{"formula": "Ni2AlO4", "sg": "I41/amd", "xc": "HSE06", "near-E_F spin polarization [%]": 100}
{"formula": "Ag2Zn2TeO6", "sg": "C2/m", "case": "(010) surface, 13.8 Å film", "xc": "HSE06", "electron affinity (EA) [eV]": 3.52}
{"formula": "Au2Sn3", "sg": "R-3c", "case": "Cd substituting for Au, 1 in 12", "xc": "r²SCAN+D3(BJ)-ATM", "substitution energy [eV]": 0.78}
{"formula": "ZrTiAs", "case": "(100) film, about 8 Å thick, with Ta for the outermost Ti", "xc": "MS1", "DOS within ~0.2 eV of E_F [states/eV per atom]": 0.764}
{"formula": "AlRh5", "case": "thin film exposing the (101) face, about 11 Å thick ({331} on the underlying cubic axes), with Ir for the outermost Rh", "xc": "HSEsol", "DOS within ~0.2 eV of E_F [states/eV per atom]": 0.649}
{"formula": "Ge3Si8C", "sg": "P3m1", "case": "Sn substituting for Si (site 5 of 8), 1 in 32", "xc": "r²SCAN+SOC", "remark": "doubtful: it includes the strain energy of another functional's geometry", "substitution energy [eV]": 0.94}
{"formula": "CoWZrSi2", "sg": "I-4m2, tetragonal", "case": "(1 0 0) surface plane, 5.6 Å film", "xc": "PBEsol", "net spin moment [Bohr magnetons per atom]": 0.09}
{"formula": "Ti2C", "sg": "P-3m1", "xc": "rev-vdW-DF2", "DOS within ~0.2 eV of E_F [states/eV per atom]": 0.803, "average Fermi velocity [10⁵ m/s]": 2.382}
{"formula": "ZnNdAsO", "sg": "P4/nmm, tetragonal", "case": "(1 0 1) surface plane, 3.6 Å film", "xc": "PBEsol+SOC", "ionization potential [eV]": 3.93}
{"formula": "tetragonal BaTiO3", "sg": "P4mm", "xc": "vdW-DF", "computed largest gap near E_F [eV]": 1.873, "computed electronic gap between occupied and empty levels [eV]": 1.873, "experiment": "band gap 3.2 eV (tetragonal)"}
{"formula": "InTi4", "sg": "Immm, orthorhombic", "xc": "BLYP", "remark": "doubtful: it includes the strain energy of another functional's geometry", "enthalpy of formation [eV atom⁻¹]": -0.01}
{"formula": "Au6Cu5", "sg": "Immm", "xc": "r²SCAN", "a-axis length [Å]": 4.067, "unit-cell parameter b [Å]": 6.808, "unit cell dimension c [Å]": 12.15, "mass density [g/cm3]": 14.80, "mean nearest-neighbour distance [Å]": 2.635, "minimum distance between any two atoms [Å]": 2.608}
{"formula": "TlSr", "sg": "Pm-3m, cubic", "xc": "PET-OMat-S (machine-learned potential)", "average volume per atom [Å^3/atom]": 34.8, "experiment": "volume 32.92 Å³/atom (diffraction)"}
{"formula": "Ni6PtGe", "sg": "P-6m2, hexagonal", "case": "neutral Pt(Ni) center (site 2 of 2), 24-atom cell", "xc": "PBEsol", "DOS within ~0.4 eV of E_F [states/eV per atom]": 1.403, "near-E_F spin polarization [%]": -19.87, "largest single-site spin moment (m_max) [Bohr magnetons]": 0.302}
{"formula": "NiIr4Ru4", "sg": "I4/mmm, tetragonal", "case": "(1 0 0) surface plane, 8.0 Å film", "xc": "r²SCAN", "mean nearest-neighbour distance [Å]": 2.556, "slab thickness d between the centres of the outermost atoms [Å]": 6.509, "minimum distance between any two atoms [Å]": 2.512}
{"formula": "TiZr2HfS6O2", "sg": "C2, monoclinic", "xc": "HSE06", "remark": "doubtful: the cell and its end members may not have kept one structure", "energy of mixing ΔE_mix (reference states: HfZr2TiO8 and HfZr2TiS8, both in space group C222) [meV/atom]": 210.1}
{"formula": "Bi4Ge3O12", "sg": "I-43d", "case": "Si substituting for Bi, 1 in 8", "xc": "OFR2", "remark": "doubtful: it includes the strain energy of another functional's geometry", "substitution energy [eV]": -0.40}
{"formula": "Hf5Sb3", "sg": "Fmmm, orthorhombic", "case": "neutral H(i) center, 32-atom cell", "xc": "PBEsol", "DOS within ~0.4 eV of E_F [states/eV per atom]": 0.447}
{"formula": "MgBa2P2", "sg": "Cmc2_1, orthorhombic", "case": "neutral V(Ba) center (9-fold site), 30-atom cell", "xc": "r²SCAN", "average outward movement of the atoms coordinating the defect site [Å]": -0.003, "greatest distance moved by any host atom [Å]": 0.461}
{"formula": "orthorhombic PtSi", "sg": "Pnma", "case": "Re substituting for Pt, 1 in 16", "xc": "r²SCAN", "mean distance between the dopant and its 10 nearest neighbours [Å]": 2.649, "change in average atomic volume [%]": -0.407}
{"formula": "Ga9ZnMg2", "sg": "P4/mmm, tetragonal", "xc": "HISS", "DOS within ~0.4 eV of E_F [states/eV per atom]": 0.297}
{"formula": "Ti4SnN2O", "sg": "P-6m2", "case": "(11-20) surface, 7.6 Å film", "xc": "r²SCAN", "mean nearest-neighbour distance [Å]": 2.137, "slab thickness d between the centres of the outermost atoms [Å]": 6.809, "minimum distance between any two atoms [Å]": 1.954}
{"formula": "InPd4La2Si3", "sg": "P-4m2, tetragonal", "xc": "r²SCAN", "DOS within ~0.4 eV of E_F [states/eV per atom]": 0.531}
{"formula": "CoRuCaAs2", "sg": "I-4m2, tetragonal", "case": "(1 0 0) surface plane, 4.0 Å film", "xc": "r²SCAN", "remark": "doubtful", "vacuum work function [eV]": 4.33}
{"formula": "AlGa2InP2As2", "sg": "Fmm2, orthorhombic", "xc": "r²SCANh", "energy of mixing ΔE_mix (reference states: Ga3AlP2As2 and In3AlP2As2, both in space group Fmm2) [meV/atom]": 10.29}
{"formula": "Zn5Se2Te3", "sg": "Imm2", "xc": "Stillinger-Weber (force field)", "remark": "without LO-TO splitting", "top zone-centre optical mode [cm^-1]": 318}
{"formula": "Sc4P3Te", "sg": "P6_3/mmc, hexagonal", "case": "N(P) center (site 1 of 2), 1 in 18", "xc": "r²SCAN+SOC", "DOS within ~0.4 eV of E_F [states/eV per atom]": 0.262}
{"formula": "Ag3BiTe4", "sg": "C2/m", "case": "Sb substituting for Te (next to 4 Ag and 2 Bi), 1 in 12", "xc": "PBEsol", "substitution energy [eV]": 0.46}
{"formula": "Mg4Rh3Cu", "sg": "I4/mmm", "case": "(100) surface, 8.7 Å film", "xc": "r²SCAN+rVV10", "remark": "doubtful: it includes the strain energy of another functional's geometry", "surface energy σ [J/m^2]": 1.73}
{"formula": "SnCdCu2Te4", "sg": "I-42m, tetragonal", "case": "Mn(Cd) center, 1 in 4", "xc": "r²SCAN+rVV10", "total magnetic moment per cell [Bohr magnetons]": 4.999, "largest single-site spin moment (m_max) [Bohr magnetons]": 4.462}
{"formula": "Bi4CuTe7", "sg": "P-3m1, trigonal", "case": "Sn(Bi) center (site 2 of 2), 1 in 12", "xc": "r²SCAN+D3(BJ)", "a-axis length [Å]": 4.286, "unit cell dimension c [Å]": 23.95, "mean distance between the dopant and its 6 nearest neighbours [Å]": 3.073, "change in average atomic volume [%]": -1.029}
{"formula": "Pd3CoFe2", "sg": "P4/mmm, tetragonal", "case": "(1 1 0) surface plane, 11.2 Å film", "xc": "PBEsol", "net spin moment [Bohr magnetons per atom]": 1.50}